First-principles data

formula	space group	case	theory	result	measured
half-Heusler LuNiSb	F-43m	(110) surface, 8.7 Å film	DFT-PBEsol	surface energy 1.52 J/m²	-
Td-tantalum iridium tetratelluride	-	2D slab, 2 layers	PBE+D3(BJ)	nearest-neighbor distance averaged over all atoms 2.702 Å; out-of-plane distance between the outermost atoms 10.54 Å; mean spacing of neighbouring layers 6.519 Å	-
ordered ZnSe₀.₅Te₀.₅	P3m1, trigonal	-	GLLB-SC	calculated minimum vertical band gap 1.101 eV	ZnSe0.5Te0.5 (alloy, F-43m): band gap 2.3 eV
wurtzite AlN	P63mc	neutral Al interstitial, under +1% of biaxial strain in the (0001) plane, 36-atom cell	DFT-PBEsol	largest local magnetic moment (spin contribution) 0.033 μ_B	-
intermetallic YCd₂	P6/mmm, hexagonal	(112̄0)-oriented surface, 7.4 Å film	DFT-PBE	mean density of states in a window of roughly ±0.2 eV centred on E_F 1.238 states/eV per atom	-
InAlS3	R3c	(11-20) surface, 12.7 Å film	DFT (LDA)	calculated minimum vertical band gap 1.315 eV	-
Mo₃NbS₃Se₅	Pm, monoclinic	-	DFT (LDA)	atomic volume 19.1 Å³/atom	-
tetragonal lead(II) tungstate	-	-	DFT-PBEsol	calculated electronic band gap 2.94 eV	band gap 4.7 eV (thermoluminescence and photocurrent)